First-principles data

| compound | symmetry | case | method | mean atomic volume [A^3/atom] | experiment |
|---|---|---|---|---|---|
| Pt3Pd | I4/mmm | +3% biaxial strain in the (001) plane | PBEsol | 15.1 | - |
| rhombohedral BiAlO3 | R3c | - | r2SCAN+D3(BJ) | 11.0 | - |
| In3BAsSb3 | Pm | - | HSE06 | 28.7 | - |
| Ni2PtAg3Bi6 | R-3 | (0001) in-plane biaxial strain of -0.5% | r2SCAN+SOC | 23.2 | - |
| Zn2MgO3 | P-3m1 | - | rigid-ion Morse (force field) | 9.2 | - |
| MgBiO3 | R3 | - | r2SCAN | 12.6 | - |
| CdAg | R-3m | - | PBEsol | 18.2 | CdAg (Pm-3m): volume 18.46 Å³/atom (diffraction) |
| Hg2PtCu3 | P-3m1 | - | r2SCAN | 15.1 | - |
| Ga7NP6 | R3m | - | PBEsol | 18.8 | - |
| Na2In3Br5 | C2/m | - | r2SCAN | 32.1 | - |
| ZnIn2ZrN4 | I-4 | - | r2SCAN+D3(BJ) | 14.5 | - |
| β-CoGa | - | - | MS-PBEl | 11.6 | volume 11.92 Å³/atom (diffraction) |